Computed values

At the DFT-r2SCAN level, CdFe2O4 (Imma) shows a volume per atom of 11.6 Å³/atom. At the DFT-HSE06 level, intermetallic Sc6Ru4FeCo (P4/mmm) (remark: doubtful) shows a volume per atom of 16.6 Å³/atom. According to DFT-r2SCAN, hafnium titanium nickel antimonide (Hf2Ti4NiSb) (Pm) has a volume per atom of 17.6 Å³/atom. According to OFR2, SrLa2S2F4 (I4/mmm) has a volume per atom of 17.6 Å³/atom. At the SCAN+rVV10 level, TeAs2 (P-3m1) (+1.5% uniaxial strain along [1-100]) shows a volume per atom of 24.2 Å³/atom. At the MACE-MPA-0 (machine-learned potential) level, zirconium nitride (Zr2N) (I41/amd) shows a volume per atom of 16.3 Å³/atom. According to DFT-PBEsol, intermetallic MgNbCo4Ga2 (P4/mmm) has a volume per atom of 12.4 Å³/atom. According to vdW-DF2, CdGaPSe (R3m) has a volume per atom of 26.9 Å³/atom. At the DFT-HSE06 level, MnRhNiAl (Pmmm) (remark: doubtful: it relaxed to a cell whose proportions differ from the given one's by over 8%) shows a volume per atom of 13.2 Å³/atom. According to BEEF-vdW, Pt2SSeTe2 (R3m) has a volume per atom of 24.2 Å³/atom. According to DFT-r2SCAN, Ga2Al3As4Sb (Imm2) has a volume per atom of 24.0 Å³/atom. According to MACE-MPA-0+D3(BJ) (machine-learned potential), WMoSSe3 (Pm) (+0.8% uniaxial strain along [010]) has a volume per atom of 20.1 Å³/atom. At the rVV10 level, CH3PbNO (Pnma) shows a volume per atom of 13.9 Å³/atom. At the EAM (force field) level, γ′-Ni3Al (Pm-3m) (+0.8% uniaxial strain along [111]) shows a volume per atom of 11.1 Å³/atom. According to PET-OMat-S+D3(BJ) (machine-learned potential), HSbTe2 (C2/m) has a volume per atom of 27.0 Å³/atom. At the DFT-r2SCAN level, PbZn7S7Se (P3m1) shows a volume per atom of 21.3 Å³/atom. According to vdW-DF2, Cr2Zn2CoNi (Amm2) has a volume per atom of 12.9 Å³/atom. At the DFT-PBEsol level, intermetallic FeZn6 (Fm-3m) (no spin) shows a volume per atom of 13.9 Å³/atom. According to DFT-PBEsol, Ca4Te3S (Pm-3m) has a volume per atom of 29.1 Å³/atom. At the DFT-r2SCAN level, Na2BrI (P4/mmm) shows a volume per atom of 30.3 Å³/atom. According to HISS, NbB4 (Immm) has a volume per atom of 8.9 Å³/atom. According to PET-OMat-S (machine-learned potential), intermetallic AgNi3Sn3 (Cm) has a volume per atom of 17.7 Å³/atom. As measured, PbO (P4/nmm) has a volume of 19.83 Å³/atom (295 K, diffraction). At the DFT (LDA) level, α-PbO (P4/nmm) shows a volume per atom of 18.9 Å³/atom. At the vdW-DF3-opt2 level, HfSnPtTe6 (P3m1) shows a volume per atom of 29.3 Å³/atom. In experiments on unstrained FeBO3 (R-3c), the volume is 8.95 Å³/atom (diffraction). According to DFT-PBEsol, calcite-type FeBO3 (R-3c) (-1% uniaxial strain along [0001]) has a volume per atom of 8.7 Å³/atom. At the DFT-PBEsol level, intermetallic Sc8Fe3RuPd4 (I4/mmm) (+0.5% uniaxial strain along [001]) shows a volume per atom of 16.1 Å³/atom. At the PET-OMat-S (machine-learned potential) level, intermetallic UIn (P4/mmm) shows a volume per atom of 23.1 Å³/atom. According to r2SCAN+rVV10, Ti2NbSiGe5 (C2) has a volume per atom of 15.5 Å³/atom. According to BEEF-vdW, calcium iron iridium germanide (CaFeIrGe2) (I-4m2) has a volume per atom of 17.8 Å³/atom. At the AM05 level, potassium strontium arsenide (KSrAs) (P4/nmm) shows a volume per atom of 37.5 Å³/atom. At the DFT-HSE06 level, copper silver tin antimonide (Cu3Ag3Sn2Sb2) (Pm) shows a volume per atom of 19.7 Å³/atom. At the DFT-PBEsol level, tin aluminum gallium nitride (Sn6AlGa2N3) (C2/m) shows a volume per atom of 18.6 Å³/atom.